| formula | symmetry | case | method | remark | result | experimental value |
|---|---|---|---|---|---|---|
| orthorhombic hafnium zirconium oxide HfZr3O8 | Pmm2 | +2.4% biaxial strain in the (100) plane | r²SCAN | - | lattice constant a 3.529 angstrom; b-axis length 7.356 angstrom; unit cell dimension c 5.337 angstrom; calculated density 6.954 g/cc; average nearest-neighbour interatomic distance 2.058 angstrom; shortest Hf–neighbor distance in the first coordination shell 2.036 angstrom | - |
| SrC2N2S2 | C2/c | -3% biaxial strain in the (001) plane | r²SCAN | doubtful | CBM effective mass 1.46 m_0 | - |
| monoclinic ZrWS2Te2 | Pm | - | PBE+D3(BJ) | - | shortest Zr–neighbor distance in the first coordination shell 2.477 angstrom; maximum first-shell Zr–neighbour separation r_max 2.527 angstrom | - |
| Bi | C2/m | - | PBEsol | - | minimum pair distance r_min around Bi sites 3.228 angstrom | - |
| forsterite (Mg2SiO4) | Pnma | at 5 GPa | PBE | - | volume per atom 10.3 A^3/atom | Mg2SiO4 (Pnma) at ambient pressure: volume 10.34 Å³/atom (diffraction) |
| KNaFeF4 | I4mm | - | PBEsol | - | total magnetic moment per atom 0.00 μB per atom | - |
| rhombohedral indium gallium phosphide In3Ga4P7 | R3m | - | LDA | - | computed lowest direct bandgap 0.606 eV | - |
| YVO3 | Pm-3m | - | PBE | not the ground state | formation energy -2.66 eV/atom | - |